DFT results

compound & space group & system & measured & functional & result \\
\hline
monoclinic Rb$_{2}$YInF$_{6}$ & C2/c & - & - & r²SCAN & crystallographic density D$_{x}$ 3.91 g/cm^3; cohesive energy E$_{c}$ 4.62 eV atom⁻¹ \\
hexagonal ThCoSn & P$\bar{6}$2m & - & - & r²SCAN & crystallographic density D$_{x}$ 10.80 g/cm^3; energy above the convex hull of competing phases -7 meV per atom; cohesive energy E$_{c}$ 5.08 eV atom⁻¹; D(E$_{F}$) 0.27 per eV per atom \\
xenotime-type LaPO$_{4}$ & - & - & LaPO4 (P21/c): band gap = 8.7 eV & HSE06 & calculated energy band gap 7.29 eV \\
tetragonal BaMnZnAs$_{2}$ & P4/nmm & - & - & r2SCAN+rVV10 & formation energy -0.91 eV atom⁻¹ \\
tetragonal ThCrSi & P4/nmm & - & - & PBE & crystallographic density D$_{x}$ 8.53 g/cm^3; energy above the convex hull of competing phases 111 meV per atom; cohesive energy E$_{c}$ 5.39 eV atom⁻¹; D(E$_{F}$) 0.46 per eV per atom \\
monoclinic Li$_{2}$CaMgN$_{2}$ & P2$_{1}$/m & - & - & r²SCAN & formation energy -0.74 eV atom⁻¹ \\
rhombohedral KMg$_{2}$Zn$_{2}$As$_{3}$ & R$\bar{3}$m & - & - & HSE06 & calculated E$_{g}$ (direct) 1.48 eV \\
orthorhombic SrHgO$_{2}$ & Pnnm & - & SrHgO2 (P3221): volume = 20.14 Å³/atom (diffraction) & r²SCAN & volume per atom 17.8 Å3/atom \\
Cu2GeP2 & I-42d & no spin & - & r²SCAN & crystallographic density D$_{x}$ 5.30 g/cm^3; cohesive energy E$_{c}$ 3.71 eV atom⁻¹; D(E$_{F}$) 0.04 per eV per atom \\
Y4MnS7 & Cm & - & Y4MnS7 (monoclinic, Y5S7 type, C2/m): density = 4 g/cm³ (X-ray density) & r²SCAN & crystallographic density D$_{x}$ 3.99 g/cm^3; energy above the convex hull of competing phases 34 meV per atom; cohesive energy E$_{c}$ 5.53 eV atom⁻¹ \\
orthorhombic Cs$_{2}$CuO$_{2}$ & Ibam & - & Cs2CuO2 (I4/mmm): volume = 23.03 Å³/atom (diffraction) & r2SCAN+rVV10 & volume per atom 22.5 Å3/atom \\
AsLi2RbS4 & #121 & - & - & r²SCAN & net magnetization 0.00 μB per atom \\
rhombohedral FeSbSe$_{3}$ & R3m & - & - & r2SCAN+rVV10 & crystallographic density D$_{x}$ 5.37 g/cm^3; energy above the convex hull of competing phases 74 meV per atom; cohesive energy E$_{c}$ 3.41 eV atom⁻¹ \\
tetragonal Co$_{3}$Ru$_{6}$Ga$_{7}$ & P4/mmm & - & - & PBE & site magnetic moment (max.) 1.89 μ_B; saturation magnetisation μ_0M_s 0.00 T; absolute value of the spin polarization at E$_{F}$ 0.0 %; energy of the lowest non-ferromagnetic order relative to the ferromagnetic state -2 meV per magnetic atom \\
Mg2Ni12P7 & P-6 & - & - & r²SCAN & formation energy -0.58 eV atom⁻¹ \\
tetragonal Cu$_{2}$MnSe$_{4}$ & I$\bar{4}$2d & - & - & r²SCAN & crystallographic density D$_{x}$ 5.19 g/cm^3; energy above the convex hull of competing phases 98 meV per atom; cohesive energy E$_{c}$ 3.33 eV atom⁻¹; D(E$_{F}$) 0.14 per eV per atom \\
tetrarooseveltite (BiAsO$_{4}$) & - & - & BiAsO4 (phase not stated): formation enthalpy = -795.21 kJ/mol (298.15 K) & HSE06 & formation energy -1.29 eV atom⁻¹ \\
LaCo2As2 & I4/mmm & no spin & - & r²SCAN & formation energy -0.70 eV atom⁻¹ \\
orthorhombic CsThBr$_{3}$ClF & Pnma & - & - & r2SCAN+rVV10 & net magnetization 0.00 μB per atom \\
kesterite copper zinc germanium sulfide & I$\bar{4}$, no. 82 & - & - & r²SCAN & formation energy -0.57 eV atom⁻¹ \\
YMg3Pt3Sn2 & Amm2 & - & - & PBE & crystallographic density D$_{x}$ 8.87 g/cm^3; energy above the convex hull of competing phases 49 meV per atom; cohesive energy E$_{c}$ 4.27 eV atom⁻¹; D(E$_{F}$) 0.49 per eV per atom \\
hexagonal ScFe$_{6}$Ga$_{6}$ & P6/mmm & - & - & r²SCAN & calculated energy band gap 0.00 eV \\
CaMgCo2H6 & P4/mmm & - & - & r²SCAN & formation energy -0.35 eV atom⁻¹ \\
Heusler Ag2DyIn & - & - & volume = 20.62 Å³/atom (diffraction) & PBE & volume per atom 21.4 Å3/atom \\